According to r2SCAN, the hafnium vanadium oxide Hf2VO6 (P-3m1) has a magnetic moment of 0.11 μB/atom. At the PBE level, C40 CrSi2 (-1.5% equibiaxial strain in (0001)) shows a lowest zone-centre optic mode frequency (negative when imaginary) of 204.6 cm-1. According to MACE-MPA-0 (machine-learned potential), cubic perovskite KNiF3 (+1.5% equibiaxial strain in (001)) (remark: not the ground state) has an energy relative to the unstrained structure of 2.356 meV atom⁻¹ and an average in-plane stress (tensile positive) of 1.800 GPa. At the PBE level, the tungsten iron boride W7Fe6B8 (P2/m) shows a cell parameter a of 8.909 Å, a b of 3.134 Å, a unit cell dimension c of 8.926 Å and a conventional unit cell angle β of 119.9 degrees. According to HSE06, a free-standing 2D crystal of InB2N3 (uniaxial strain of +3% in the sheet plane, transverse to the shortest primitive vector, no Poisson relaxation) has an ionization potential (IP) of 5.95 eV. At the rev-vdW-DF2 level, the scandium indium nitride ScInN2 (R-3m) shows an electron effective mass m* of 0.71 m_e. According to PET-MAD-S 1.6 (machine-learned potential), GeBi2Te4 (I-4m2) has a cell volume per atom of 33.7 Å3/atom. Experimentally, GeBi2Te4 (R-3m) has a volume of 29.61 Å³/atom (diffraction). According to PBEsol, the titanium molybdenum carbide TiMo3C4 (C2/m) (+0.5% equibiaxial strain in (001)) has a cell volume per atom of 10.1 Å3/atom. According to PBE, alpha-Si3N4 (+1.6% equibiaxial strain in (11-20)) has an out-of-plane strain normal to (11-20) of -1.002 %. According to PBE, Nb2CN (P4/nmm) ([001] axis strained uniaxially by -1.6%) (remark: doubtful) has an energy relative to the unstrained structure of 5.862 meV atom⁻¹. According to PBEsol, the barium strontium titanium oxide BaSrTi2O6 (Fm-3m) (-0.75% equibiaxial strain in (111)) has a cell volume per atom of 12.1 Å3/atom. At the PBE0@PBE level, GaAlO3 (Cm) shows a calculated band-gap energy of 5.71 eV. When GaAlO3 (alloy, R-3c) is measured, the band gap is 6.45 eV (film, XPS energy-loss onset). According to PBEsol, the hafnium zirconium titanium nitride Hf2Zr3Ti2N7 (C2/m) ([001] axis strained uniaxially by -2%) has a largest Zr–ligand distance in the first coordination shell of 2.264 Å and an average strain perpendicular to the loading direction of 0.485 %. At the PBEsol level, cubic perovskite BaPbO3 (remark: doubtful) shows a density of states within about 0.2 eV of the Fermi energy of 0.144 states/eV per atom. According to LDA, a free-standing 2D crystal of YCI (+1.5% in-plane uniaxial strain perpendicular to the shortest lattice vector) has a density of states within about 0.2 eV of the Fermi energy of 0.292 states/eV per atom, an energy relative to the unstrained structure of 1.157 meV atom⁻¹ and a uniaxial membrane stress (negative in compression) of 1.027 N/m. According to PET-OMat-S (machine-learned potential), In5P4Sb (R3m) (-1% equibiaxial strain in (11-20)) has an energy relative to the unstrained structure of 1.706 meV atom⁻¹ and an average in-plane stress (tensile positive) of -0.997 GPa. According to LDA, Ga5AlP5As (Cm) (+1% biaxial strain in the (001) plane, other dimensions held) has a hole conductivity effective mass (directional harmonic mean) of 0.227 m_e, an energy relative to the unstrained structure of 2.289 meV atom⁻¹ and an average in-plane stress (tensile positive) of 1.901 GPa. According to PET-MAD-S 1.6 (machine-learned potential), the potassium scandium fluoride KScF4 (I-4m2) (remark: without LO-TO splitting) has a top zone-centre optical mode of 581 cm-1. At the GFN1-xTB (tight binding) level, the indium gallium scandium nitride InGa2ScN4 (P-42m) ([100] axis strained uniaxially by -2%) shows an energy relative to the unstrained structure of 1.124 meV atom⁻¹ and a uniaxial stress (tension positive) of -1.477 GPa. According to PBE, Zr2N2O (C2/m) (remark: doubtful: it includes the strain energy of another functional's geometry) has an energy difference ΔE with respect to the Pm phase of -57.12 meV atom⁻¹. According to PBEsol, TiTaAl6 (C2/m) (-1% biaxial strain in the (001) plane) has a density of states within about 0.2 eV of the Fermi energy of 0.315 states/eV per atom, an energy relative to the unstrained structure of 2.663 meV atom⁻¹ and an average in-plane stress (tensile positive) of -2.707 GPa. At the WC level, a free-standing 2D crystal of tantalum molybdenum sulfide TaMoS4 (-0.8% equibiaxial in-plane strain) shows a calculated band-gap energy of 0.00 eV. At the GFN1-xTB (tight binding) level, 3C-SiC (+0.5% equibiaxial strain in (111)) shows a lowest zone-centre optic mode frequency (negative when imaginary) of 675.9 cm-1. At the r²SCAN+D3(BJ) level, Hf2SSe2Te (P3m1) (under +1.12% shear between [11-20] and [0001]) shows an average nearest-neighbor distance of 2.660 Å, a distance from hafnium to the closest atom in its first coordination shell of 2.559 Å and a largest Hf–ligand distance in the first coordination shell of 2.868 Å. According to PBEsol, the Ir-Ni compound IrNi (R-3m) has a density of states within about 0.4 eV of the Fermi energy of 1.471 states/eV per atom. At the PBEsol level, the cesium tin cadmium iodide Cs2SnCdI6 (P4/m) (+1.5% biaxial strain parallel to (100), zero out-of-plane strain) (remark: doubtful) shows an electron effective mass m* of 0.36 m_e. At the PBE level, In4NP2Sb (P-4m2) (+2.25% shear strain between [001] and [100]) (remark: doubtful) shows a density of states within about 0.2 eV of the Fermi energy of 0.106 states/eV per atom. According to PET-OMat-S (machine-learned potential), AgCuIn2Se4 (Ama2) has a cell volume per atom of 27.2 Å3/atom. According to r2SCAN, Ge2C (P-3m1) has a density of states within about 0.2 eV of the Fermi energy of 0.195 states/eV per atom. According to PW91, FeMnPdNi (Pmmm) has a density of states within about 0.2 eV of the Fermi energy of 0.961 states/eV per atom, an average vF of 3.257 10⁵ m/s, a near-EF spin polarization of -63.07 % and a largest atomic spin magnetic moment of 3.546 μ_B. At the AM05 level, Mg2TiGeO6 (R3) (-2.4% biaxial strain in the (10-10) plane) (remark: doubtful) shows a hole conductivity effective mass (directional harmonic mean) of 1.434 m_e. According to SevenNet-0+D3(BJ) (machine-learned potential), the gallium aluminum nitride GaAlN2 (R3m) has a cell volume per atom of 11.0 Å3/atom.